1. La2Pd3Al4Sn (P-4m2): DFT-r2SCAN absorption of a small sphere in water (400 to 700 nm) 20 μm²/μm³, absorption of a small sphere in water (700 to 1350 nm) 6.9 μm²/μm³
2. rhombohedral V2TaC2 (R-3m, no. 166): DFT-r2SCAN resistivity times mean free path along worst axis 10.6 ×10⁻¹⁶ Ω m²
3. tetragonal AlAuAg (I4mm, no. 107): DFT-r2SCAN absorption of a small sphere in water (400 to 700 nm) 16 μm²/μm³, absorption of a small sphere in water (700 to 1350 nm) 2.9 μm²/μm³
4. orthorhombic Zn6Cu6Sc (Immm, no. 71): DFT-r2SCAN field gradient Vzz (Sc) 0.84 ×10²¹ V/m², field gradient's asymmetry (Sc) 0.14, quadrupole coupling size (Sc) 4.45 MHz, highest NQR line (Sc) 0.952 MHz
5. Sr2IrGe2 (C2/m): DFT-r2SCAN permittivity at 633 nm (ε1) 3.1, permittivity at 633 nm (ε2) 11
6. Rb2IrF6 (P-3m1): DFT-r2SCAN volume 16.2 Å³ per atom [experiment: volume = 16.45 Å³/atom (296 K, diffraction)]
7. orthorhombic Ga2Y (Imma, no. 74): DFT-r2SCAN states at the Fermi level per eV per atom of its element (Y 4d) 0.90, states at the Fermi level per eV per atom of its element (Ga 4s) 0.024, states at the Fermi level per eV per atom of its element (Ga 4p) 0.22
8. tetragonal Mn2TaTi (P4/mmm, no. 123): DFT-r2SCAN nearest neighbours (Ti–Mn) 2.60 Å, nearest neighbours (Ta–Mn) 2.61 Å
9. Ta4C2SbP (P-6m2): DFT-r2SCAN colour CIELAB (L*) 79, colour CIELAB (a*) 0.00, colour CIELAB (b*) 2, colour CIELAB (C*) 2
10. tetragonal Rh2MnTi (P4/mmm, no. 123): DFT-r2SCAN interband ε2 (0.5 eV) 32, interband ε2 (0.75 eV) 36, interband ε2 (1 eV) 54, interband ε2 (1.25 eV) 42, interband ε2 (1.5 eV) 30, interband ε2 (2 eV) 23
11. C13H9F2NO (P-1): r²SCAN+rVV10 shifted to the HSE06 gap refractive index at 589 nm (nearly perpendicular to the ac plane) 1.60, refractive index at 589 nm (at 7° from a) 1.91, refractive index at 589 nm (at 17° from c) 2.12
12. Cs2WO4 (Pnma): r²SCAN shifted to the HSE06 gap refractive index at long wavelengths 1.72, electronic permittivity 2.96, refractive index at 589 nm 1.75, birefringence at long wavelengths 0.011, birefringence at 589 nm 0.012, Abbe number 44
13. hexagonal Ga12SrO19 (P63mc, no. 186): DFT-r2SCAN electrons per atom (filled shells, Ga 4s) 0.5, band centre from the valence band top (filled shells, Ga 4s) -5.88 eV, electrons per atom (filled shells, Ga 4p) 0.7, band centre from the valence band top (filled shells, Ga 4p) -3.73 eV, electrons per atom (filled shells, O 2p) 5.0, band centre from the valence band top (filled shells, O 2p) -2.60 eV
14. C12H14Br2CuN2 (P21/c): r²SCAN+rVV10 quadrupole coupling size (Cu) 34.4 MHz, highest NQR line (Cu) 17.2 MHz, field gradient Vzz (Br) 26.5 ×10²¹ V/m², field gradient's asymmetry (Br) 0.32, quadrupole coupling size (Br) 198 MHz, highest NQR line (Br) 101 MHz
15. monoclinic SnZnCsBr5 (C2/c, no. 15): r²SCAN+rVV10 volume 36.6 Å³ per atom
16. orthorhombic Pd6ScY5 (Immm, no. 71): DFT-r2SCAN absorption of a small sphere in water (400 to 700 nm) 33 μm²/μm³, absorption of a small sphere in water (700 to 1350 nm) 7.8 μm²/μm³